CoNi2Al3 in P4/mmm, no. 123
functional: MS-PBEl
volume per atom: 11.7 Å³ per atom

L12 PdCu3
functional: r²SCAN
volume per atom: 12.4 Å³ per atom
lab value: volume 12.56 Å³/atom (diffraction)